Calculations on cubic Ti₃Sb with DFT (LDA) yield a calculated VBM–CBM gap of 0.00 eV. Measurements on it find a band gap of 0 eV (a metal, no gap).